Simulation summary

When unstrained SiC (3C, F-43m) is measured, the smallest direct gap is 6.0 eV (298 K).
Q: What does evGW0@r2SCAN give for SiC (space group P3m1) ((11$\bar{2}$0) in-plane biaxial strain of -2%)?
A: The calculated smallest direct gap is 4.007 eV.

Q: What does DFT-PBEsol give for α-CsPbI$_3$ (space group Pm$\bar{3}$m)?
A: The hole mass (harmonic mean over directions) is 0.115 m_e.

Q: What does DFT-PBEsol give for Pd$_3$Al (space group Pm$\bar{3}$m)?
A: The bulk modulus is 192 GPa.

Task: estimate the r2SCAN+D3(BJ)-ATM result for HfZr3Si8 (space group Pm).
Answer: density of states within about 0.4 eV of the Fermi level 0.252 states/eV per atom

Task: estimate the DFT-PBEsol result for FeRh$_2$S$_4$ (space group P$\bar{1}$).
Answer: longest distance from S to its first shell of neighbours 2.484 Å

In experiments on C2Cl2FNS (P212121), the volume is 20.56 Å³/atom (193 K, diffraction).
Q: What does HSE06+D3 give for C$_2$Cl$_2$FNS (space group P2$_1$2$_1$2$_1$)?
A: The volume is 21 Å³/atom.

Q: What does MACE-MPA-0+D3(BJ) (machine-learned potential) give for CH$_4$N$_2$Se (space group P$\bar{4}$2$_1$m)?
A: The volume is 13 Å³/atom.

Measurements on AgGa0.5In0.5Te2 (alloy, I-42d) find a band gap of 1.14 eV (film, optical absorption).
Task: estimate the B1WC result for Ag2InGaTe4 (space group I-42m).
Answer: calculated smallest direct gap 0.667 eV

Task: estimate the DFT-PBEsol result for Cs$_6$H$_4$ClF (space group C2/m).
Answer: elastic Debye temperature 146.7 K

Q: What does AM05 give for MoAs (space group Cmcm) (cell parameters taken from NbAs)?
A: The density of states within about 0.4 eV of the Fermi level is 0.815 states/eV per atom.

Task: estimate the DFT-PBEsol result for NbPtIn (space group P-62m).
Answer: density of states within about 0.2 eV of the Fermi level 0.789 states/eV per atom

Q: What does PET-OMat-S (machine-learned potential) give for Cu$_2$ZnSnS$_4$ (space group I$\bar{4}$) (under biaxial strain of +2.4% in the (110) plane, other dimensions fixed)?
A: The energy relative to the unstrained cell is 11.03 meV/atom and the mean in-plane stress, positive in tension is 3.419 GPa.

Task: estimate the rev-vdW-DF2+SOC result for Ru$_2$NiAl$_3$ (space group P4/mmm) (cell parameters taken from Fe$_2$NiAl$_3$).
Answer: density of states within about 0.2 eV of the Fermi level 0.511 states/eV per atom

Q: What does OFR2 give for Sr$_6$AgIn (space group I4/mmm)?
A: The density of states within about 0.2 eV of the Fermi level is 1.042 states/eV per atom.

When unstrained SrSnO3 (Pnma) is measured, the volume is 13.07 Å³/atom (diffraction).
Task: estimate the DFT-r2SCAN result for SrSnO$_3$ (space group Imma) ((100) in-plane biaxial strain of +2%).
Answer: volume 14 Å³/atom

Q: What does SCAN give for SrBi$_2$TiO$_6$ (space group R3)?
A: The formation energy is -2.3 eV/atom.